Calculated properties

Task: estimate the DFT-PBE result for B₆As₅N (space group P31m).
Answer: calculated energy band gap 0.92 eV

Q: What does DFT (LDA) give for In₅AlPSb₅ (space group Cm) (uniaxially strained by +2% along [100])?
A: The calculated energy band gap is 0.00 eV.

Q: What does HSE06@PBE give for Cs₂PbSnBr₆ (space group P4/mmm)?
A: The calculated energy band gap is 1.67 eV.

Task: estimate the revPBE result for SiO2 (space group I41/amd).
Answer: calculated energy band gap 5.76 eV
When SiO2 (phase not stated) is measured, the band gap is 9.0 eV (indirect).

Q: What does DFT-PBE give for Ti3Bi (space group P63/mmc) (+1% biaxial strain in the (0001) plane)?
A: The calculated energy band gap is 0.00 eV.
When unstrained Ti3Bi (phase not stated) is measured, the band gap is 0 eV (a metal, no gap).

Q: What does DFT-PBEsol give for kesterite-type Cu₂ZnSnS₄ (-0.8% (001) biaxial strain)?
A: The calculated energy band gap is 0.17 eV.

Q: What does HSE06@PBE give for PbZnS2 (space group P63mc)?
A: The calculated energy band gap is 1.52 eV.

Task: estimate the HSE06@PBE result for NaLiTaNbO6 (space group C2) (+2% biaxial strain in the (100) plane, other dimensions held).
Answer: calculated energy band gap 5.77 eV

Task: estimate the vdW-DF-cx result for B1 LaTe.
Answer: calculated energy band gap 0.00 eV
As measured, LaTe (Fm-3m) has a band gap of 0 eV (NaCl type, a metal, no gap).

Q: What does revTPSS give for Cs2AgYI6 (space group Fm-3m)?
A: The calculated energy band gap is 2.76 eV.

Task: estimate the rVV10 result for SnSO₄ (space group Pnma).
Answer: calculated energy band gap 3.65 eV

Q: What does DFT-PBE give for ZrIr₃B₂ (space group P6/mmm)?
A: The calculated energy band gap is 0.00 eV.

Q: What does RPBE give for In (space group I4₁/amd)?
A: The calculated energy band gap is 0.00 eV.
Experimentally, In (I4/mmm) has a band gap of 0 eV (a metal, no gap).

Task: estimate the MS2 result for AlB₃N₂Sb₂ (space group P3m1) (at a pressure of 1 GPa).
Answer: calculated energy band gap 0.00 eV

Q: What does DFT-PBE give for hexagonal LaCl₃ (space group P6₃/m) (-2.4% (0001) biaxial strain)?
A: The calculated energy band gap is 3.84 eV.
Measurements on unstrained LaCl3 (P63/m) find an optical gap of 6.53 eV (10 K, luminescence excitation spectrum).

Q: What does DFT-PBE give for A15 Ta3Ge (space group Pm-3n)?
A: The calculated energy band gap is 0.00 eV.
In the lab, Ta3Ge (Pm-3n) shows a band gap of 0 eV (A15 (Cr3Si type), a metal, no gap).

Q: What does DFT-PBEsol give for MgCO₃ (space group R3̄c) (cell parameters taken from MgSiO₃)?
A: The calculated energy band gap is 5.13 eV.

Task: estimate the HSE06@PBE result for monoclinic AlNbO4 (space group C2/m) (+1% uniaxial strain along [001]).
Answer: calculated energy band gap 5.54 eV

Q: What does DFT-PBE give for Ru2PtNi (space group P4mm)?
A: The calculated energy band gap is 0.00 eV.

Q: What does DFT-HSE06 give for an isolated sheet of Hf₂TiSnS₈?
A: The calculated energy band gap is 1.35 eV.

Q: What does DFT-PBEsol give for ZrGe2O (space group Cmmm)?
A: The calculated energy band gap is 0.00 eV.

Q: What does DFT-PBEsol give for TaWCSi (space group C2/m) (ε_biax = +2.4% in the (001) plane, all other strains zero)?
A: The calculated energy band gap is 0.00 eV.

Task: estimate the DFT-r2SCAN result for ScGe₂GaSe₅ (space group P3m1).
Answer: calculated energy band gap 0.00 eV

Task: estimate the HSE06@PBE result for cubic BaZrO₃ (-1% (111) biaxial strain).
Answer: calculated energy band gap 4.94 eV
Experiment gives unstrained BaZrO3 (cubic perovskite, Pm-3m) a band gap of 5.33 eV.